Simulation summary

Compound & Symmetry & System & Method & Remark & Result & measured \\
\hline
U2Ni3Al & P63/mmc & - & LDA & - & density of states within about 0.4 eV of the Fermi level 1.938 states/eV per atom; spin polarisation near the Fermi level 9.80 %; largest spin moment on one atom 0.474 μB & - \\
ScCrMo4 & C2/m, monoclinic & - & r2SCAN & - & volume 15.6 Å³ per atom & - \\
Ti4MoCu3 & P4/mmm & - & LDA & - & magnetic moment 0.19 μB per atom & - \\
CrTa4VB6 & P2/m & - & HSE12s & - & density of states within about 0.4 eV of the Fermi level 0.214 states/eV per atom & - \\
Ag3AuHg2O8 & P-1 & - & r2SCAN & - & calculated band gap 0.86 eV & - \\
Rb2AgAsF6 & Fm-3m & on the lattice of Rb2AgRuF6 & HSE06+BSE & - & binding energy of the lowest direct exciton 1.605 eV; energy of the lowest bright exciton 3.795 eV; refractive index at 589 nm with excitons 1.845 & - \\
TeBr & C2/m & +1.12% shear strain between [010] and [100] & PET-OMat-S+D3(BJ) (machine-learned potential) & - & energy relative to the unstrained cell 0.216 meV/atom; shear stress 0.195 GPa & - \\
ScRhSnAl4 & P4/mmm, tetragonal & -1% biaxial strain in the (100) plane & HSE06 & - & density of states within about 0.2 eV of the Fermi level 0.252 states/eV per atom; energy relative to the unstrained cell 2.528 meV/atom; mean in-plane stress, positive in tension -2.334 GPa & - \\
HfTi2CrC4 & C2/m, monoclinic & - & PBEsol & - & magnetic moment 0.14 μB per atom & - \\
WC-type tantalum nitride & - & - & SG4 & - & density of states within about 0.2 eV of the Fermi level 0.034 states/eV per atom & - \\
Co4Pd3 & R-3m, rhombohedral & - & PBEsol & - & volume 12.4 Å³ per atom & - \\
niobium tetrafluoride (NbF4) & I4/mmm, tetragonal & +2% biaxial strain in the (001) plane & r2SCAN+D3(BJ) & - & strain normal to the (001) plane -0.228 % & - \\
Pt2Te2Se3S5 & P1 & - & r2SCAN+rVV10 & - & calculated band gap 0.27 eV & - \\
AgGaP2Se6 & P-31c & +0.5% biaxial strain in the (0001) plane & rev-vdW-DF2 & - & electron effective mass 0.16 electron masses & - \\
zircon-type ScVO4 & I41/amd & -1.2% uniaxial strain along [001] & r2SCAN & - & volume 11.8 Å³ per atom & unstrained ScVO4 (I41/amd): volume 11.72 Å³/atom (diffraction) \\
magnesium telluride (MgTe) & P4_2/mnm, tetragonal & +1% uniaxial strain along [100], other dimensions held & RS-DDH & - & onset of strong absorption (10 per μm) 4.335 eV; reflectance at 589 nm 15.24 %; refractive index at 589 nm 2.281; extinction coefficient at 589 nm 0.000; refractive index at 193 nm 2.227; extinction coefficient at 193 nm 2.122 & - \\
Li5Fe2Cr5O12 & C2, monoclinic & - & r2SCAN & - & magnetic moment 0.04 μB per atom & - \\
Hf3PtS8 & P-3m1 & - & rev-vdW-DF2 & - & hole mass (harmonic mean over directions) 0.959 m_e & - \\
CsCu2P & I4_1/amd, tetragonal & at 0.5 GPa & r2SCAN & - & electron effective mass 0.40 electron masses & - \\
Sc6MoO12 & R-3 & - & PBEsol & - & formation energy -3.31 eV per atom & - \\
ordered PbS0.2Se0.8 & Immm, orthorhombic & - & PBEsol & - & volume 27.8 Å³ per atom & - \\
Os2Co3Ge & P-3m1 & - & BEEF-vdW & - & density of states within about 0.2 eV of the Fermi level 1.357 states/eV per atom; spin polarisation near the Fermi level -34.67 %; largest spin moment on one atom 0.795 μB & - \\
Ba2AuN & R3m, rhombohedral & - & HSE06 & doubtful: it includes the strain energy of another functional's geometry & energy relative to the R-3m structure 1.47 meV/atom & - \\
Mg6SSeTe4 & P3m1, trigonal & +2.25% shear strain between [0001] and [11-20] & mBEEF & - & calculated smallest direct gap 2.692 eV & - \\
ZnIrBr6 & P-3, trigonal & - & r2SCAN & - & volume 26.6 Å³ per atom & - \\
Pb3CdSeTe3 & Cm & at 2 GPa & LDA & - & calculated band gap 0.33 eV & - \\
NbRh7 & Fm-3m & - & AM05 & - & formation energy -0.24 eV per atom & - \\
B5AlN4P2 & R3, rhombohedral & -0.5% biaxial strain in the (0001) plane & GFN1-xTB (tight binding) & - & calculated smallest direct gap 1.571 eV & - \\
La8Sb2Te4SeS & C2/m, monoclinic & - & r2SCAN+SOC & doubtful: it includes the strain energy of another functional's geometry & formation energy -1.89 eV per atom & - \\
Pd3Pt2Fe3 & R-3m, rhombohedral & - & HSE06 & not the ground state & magnetic moment 1.45 μB per atom & - \\
Zr2SnS4Te2 & Cm, monoclinic & - & rVV10 & - & volume 27.6 Å³ per atom & - \\
Ta4N5 & I4/m, tetragonal & -3% biaxial strain in the (100) plane & LDA & - & density of states within about 0.2 eV of the Fermi level 0.184 states/eV per atom & - \\